compound & symmetry & case & experimental value & method & remark & result \\
\hline
hexagonal LiO & P63/mmc & -3% biaxial strain in the (10-10) plane & unstrained LiO (P63/mmc): optical gap = 3.0 eV (powder, 295 K, UV/Vis diffuse reflectance) & HSE06 & - & calculated band gap 4.81 eV \\
FeCoIn & P3m1 & - & - & PBEsol & - & cell volume per atom 13.5 Å^3/atom \\
Sn5SSe9 & P3m1 & - & - & r2SCAN+D3(BJ) & - & bulk modulus B_0 32 GPa \\
monoclinic PbPdSe2O6 & C2/c & - & - & PBEsol & - & E_f -0.91 eV per atom \\
trigonal FeCoCd & P3m1 & - & - & PET-OMat-S (machine-learned potential) & - & cell volume per atom 14.2 Å^3/atom \\
cubic Co2AlSi & Fm-3m & spins alternating (001) planes & - & rVV10 & - & magnetization M 0.00 μB/atom \\
Zr3TiO8 & I-42m & +0.8% biaxial strain in the (001) plane & - & rigid-ion Morse (force field) & - & total energy per atom referenced to zero strain 2.732 meV per atom; mean biaxial stress (tension positive) 4.814 GPa \\
rhombohedral Ti2TlN & R3m & - & - & r²SCAN & - & density of electronic states g(E) within roughly 0.2 eV on either side of the Fermi level 0.588 states/eV per atom; average electron speed at the Fermi level 2.696 10⁵ m/s \\
trigonal Al2BN2Sb & P3m1 & - & - & r2SCAN-L & - & cell volume per atom 13.4 Å^3/atom \\
Ge5S2Se2Te & C2/m & - & - & r²SCAN & - & cell volume per atom 22.7 Å^3/atom \\
hexagonal HgO & P63mc & - & HgO (Imm2): volume = 16.13 Å³/atom (diffraction) & r²SCAN & - & cell volume per atom 17.1 Å^3/atom \\
Mg3CdBeSeTe4 & Cm & - & - & PBEsol & - & θ_D from elastic constants 197.6 K \\
monoclinic H2HgF4 & C2/m & - & - & rev-vdW-DF2 & - & E_f -1.50 eV per atom \\
pyrochlore Bi2Sn2O7 & Fd-3m & - & - & DD-r2SCANH & - & calculated lowest direct bandgap 4.671 eV \\
CrB-type YSi & Cmcm & +0.75% shear strain between [001] and [010] & - & rMGGAC & - & density of electronic states g(E) within roughly 0.2 eV on either side of the Fermi level 0.446 states/eV per atom; average electron speed at the Fermi level 4.998 10⁵ m/s \\
monoclinic Rb2PbCd2Se4 & C2/m & at 4 GPa & - & HSE06 & - & E_onset (α = 10 μm⁻¹) 3.231 eV; reflectance at 589 nm 21.52 %; RI at 589 nm 2.731; Im(ñ) at 589 nm 0.000; RI at 193 nm 1.862; Im(ñ) at 193 nm 1.617 \\
urea phase IV (CH4N2O) & - & at 0.5 GPa & - & M06-SX & - & CBM effective mass 0.83 m0 \\
SrAlGeH & P3m1 & - & - & r²SCAN & - & CBM effective mass 0.28 m0 \\
InScN2 & P3m1 & - & - & HSE06 & - & E_f -0.90 eV per atom \\
monoclinic FePt2Ni & P2/m & - & - & PBEsol+DMFT & - & max. long-lived d moment (PM state) 2.740 μB; largest instantaneous d-shell magnetic moment 2.903 μB \\
rhombohedral Hf2GaC & R3m & at 4 GPa & - & SCAN+rVV10 & doubtful: the average over energy may be far from the value at the Fermi level itself, and can even change the other way & density of electronic states g(E) within roughly 0.2 eV on either side of the Fermi level 0.247 states/eV per atom \\
monoclinic KPbCoH6 & Cm & - & - & r²SCAN & doubtful & CBM effective mass 0.87 m0 \\
tetragonal K2ZrF4Br2 & I4/mmm & - & - & HSE06 & - & crystal density 2.956 g/cm^3; mean NN distance 2.309 Å; a 7.107 Å; unit-cell edge length c 9.013 Å; mean radius of the first coordination shell around the fluorine site 1.995 Å \\
tetragonal MnNi2Al3 & P4/mmm & - & - & TM & doubtful & magnetization M 0.38 μB/atom \\